| Compound | Symmetry | System | observed | Method | Average volume per atom [Å^3/atom] |
|---|---|---|---|---|---|
| trigonal IrCu₂Ni | P3m1 | - | - | MACE-MPA-0 (machine-learned potential) | 12.6 |
| monoclinic ordered Ga₀.₂Al₀.₈Sb | Cm | - | - | MACE-MPA-0 (machine-learned potential) | 29.9 |
| SrHfO3 | P4/mbm | -1.5% uniaxial strain along [110] | - | DFT (PBEsol) | 13.3 |
| trigonal Hf₃SnO₈ | P-3m1 | - | - | PBE+D3(BJ) | 13.9 |
| trigonal Ga₂Al₄NAs₅ | P3m1 | - | - | GFN1-xTB (tight binding) | 20.6 |
| CoRu | P4/nmm | - | - | DFT (PBEsol) | 11.9 |
| SnGeSi4 | P3m1 | - | - | DFT-LDA | 21.9 |
| rhombohedral RuNiSi₄ | R-3m | under an applied pressure of 4.5 GPa | - | PET-OMat-S (machine-learned potential) | 13.9 |
| monoclinic Zr₃Nb₂O₁₀ | C2/m | uniaxial strain ∥ [100]: -0.8% | - | DFT (PBEsol) | 10.5 |
| rock salt niobium nitride | - | - | volume 10.47 Å³/atom (diffraction) | MACE-MPA-0 (machine-learned potential) | 11.0 |
| rhombohedral ordered HgSe₀.₅Te₀.₅ | R3m | under an applied pressure of 6 GPa | - | Stillinger-Weber (force field) | 27.5 |
| monoclinic Th₂Sb₂SeS | P2₁/m | under an applied pressure of 3 GPa | - | DFT (PBEsol) | 24.2 |
| tetragonal BaCaNb₂O₆ | P4/mmm | - | - | revPBE | 13.8 |
| rhombohedral Ru₄Co₃ | R3 | under an applied pressure of 10 GPa | - | DFT (PBE) | 12.0 |
| Dy4Fe7P2 | Pbam | - | - | DFT (PBE) | 16.7 |
| trigonal WMoCSi | P3m1 | - | - | DFT (PBE) | 12.7 |